Calculated properties

When RhOCl (F-43m, no. 216) is calculated with r2SCAN, the calculated smallest direct gap is 1.54 eV.
When Ba₂GeO₃ (P2₁/c, no. 14) is calculated with r2SCAN, the calculated smallest direct gap is 2.86 eV.
When low-temperature Pb₃O₄ is calculated with r²SCAN+rVV10, the calculated smallest direct gap is 1.62 eV.
When PtTiF₇ (P-1, no. 2) is calculated with r²SCAN+rVV10, the calculated smallest direct gap is 1.45 eV.
When GaV₂O₄ (I-4m2, no. 119) is calculated with HSE06, the calculated smallest direct gap is 1.08 eV, the ρ is 5.37 g/cm^3 and the energy relative to the most stable decomposition products is -12 meV per atom.
We ran HSE06 on Y₂(BF₄)F₅ (P2₁/m, no. 11) and found that its calculated smallest direct gap is 9.66 eV.
We ran HSE06 on Li₃FeN₂ (Ia-3, no. 206) and found that its calculated smallest direct gap is 2.67 eV, its ρ is 3.19 g/cm^3 and its energy relative to the most stable decomposition products is -106 meV per atom.
When RhVOF₄ (P-1, no. 2) is calculated with r²SCAN+U, the calculated smallest direct gap is 0.82 eV.
When Co₃AlTiO₈ (R-3m, no. 166) is calculated with HSE06, the calculated smallest direct gap is 2.70 eV, the ρ is 5.20 g/cm^3 and the energy relative to the most stable decomposition products is 181 meV per atom.
When K₂CuMn₂(SH)S₃ (Cm, no. 8) is calculated with HSE06, the calculated smallest direct gap is 3.39 eV.
We ran HSE06 on wurtzite ZnO and found that its calculated smallest direct gap is 2.53 eV. In experiments on it, the band gap is 3.4 eV.
When α-BeSO₄ is calculated with HSE06, the calculated smallest direct gap is 9.52 eV.
We ran HSEsol on CsBPO4F (P3) and found that its calculated smallest direct gap is 7.58 eV, its ρ is 3.51 g/cm^3 and its energy relative to the most stable decomposition products is 39 meV per atom.
We ran HSEsol on LiCuTe (F-43m) and found that its calculated smallest direct gap is 2.12 eV and its ρ is 5.93 g/cm^3.
When CeVO₄ (C2/m, no. 12) is calculated with HSE06, the calculated smallest direct gap is 1.83 eV. Measurements on CeVO4 (I41/amd) find a band gap of 1.8 eV (powder, diffuse reflectance).
We ran HSE06 on YIr2O6 (P-31m) and found that its calculated smallest direct gap is 0.89 eV.
We ran HSE06 on Cs₇Sc₄VS₁₂ (P3m1, no. 156) and found that its calculated smallest direct gap is 2.50 eV, its ρ is 3.64 g/cm^3 and its energy relative to the most stable decomposition products is 84 meV per atom.
When AcS₂ (P4/mbm, no. 127) is calculated with HSE06, the calculated smallest direct gap is 1.54 eV.
We ran HSE06 on Fe₂Se₃ (R-3c, no. 167) and found that its calculated smallest direct gap is 1.25 eV.
When TiO₂ (I-42d, no. 122) is calculated with HSE06, the calculated smallest direct gap is 5.19 eV. Experiment gives TiO2 (anatase, I41/amd) a smallest direct gap of 3.5 eV.
When YAu3O3 (I4132) is calculated with r2SCAN, the calculated smallest direct gap is 1.64 eV.
We ran HSE06 on α-Rh₂O₃ and found that its calculated smallest direct gap is 2.71 eV. In the lab, Rh2O3 (III, Pbca) shows a band gap of 1.2 eV.
We ran HSE06 on ZrTa₂O₆ (Pbcn, no. 60) and found that its calculated smallest direct gap is 1.22 eV, its ρ is 8.48 g/cm^3 and its energy relative to the most stable decomposition products is 63 meV per atom.
We ran r²SCAN+rVV10 on BNH3F3 (R3m) and found that its calculated smallest direct gap is 8.27 eV.